[PBE+D3(BJ)] SnGeSb4Se8, 2D sheet: avg. NN distance rNN = 2.773 Å, z_max − z_min of the atomic positions = 10.61 Å, unit-cell parameter a = 3.993 Å, unit-cell edge length b = 6.919 Å, average Sb-site bond length (6 nearest neighbors) = 2.884 Å
[PBE+D3(BJ)] orthorhombic Nb2WMoSe8 in Imm2, +2% (010) biaxial strain: energy difference ΔE with respect to the unstrained lattice = 9.765 meV atom⁻¹, average in-plane stress (σxx + σyy)/2 (tensile > 0) = 3.848 GPa
[DFT-PBEsol] W3MoO12 in I4mm, -0.75% biaxial strain in the (100) plane: cell parameter along the c axis = 7.817 Å, theoretical density = 6.339 g/cm³, avg. NN distance rNN = 1.823 Å, d_min(Mo–first shell) = 1.735 Å, longest Mo–neighbour distance in the first coordination sphere = 1.896 Å, relative change in the (100) interplanar spacing = 0.115 %
[Tersoff (force field)] rhombohedral ordered Si0.5Ge0.5 in R-3m: bulk modulus B = 86 GPa
[SevenNet-0 (machine-learned potential)] trigonal HfZrVN3 in P3m1: formation energy from the elements = -1.46 eV/atom
[PW91] EuRh2As2 in I4/mmm: calculated VBM–CBM gap = 0.00 eV
[CHGNet 0.3.0 (machine-learned potential)] tetragonal SiO2 (silica) in I41/amd: energy relative to the P3221 phase = 257.1 meV atom⁻¹
[DFT-PBE] K in Im-3m, at 2 GPa: volume per atom = 54.1 Å3/atom [observed: K (Im-3m) at ambient pressure: volume 75.62 Å³/atom (diffraction)]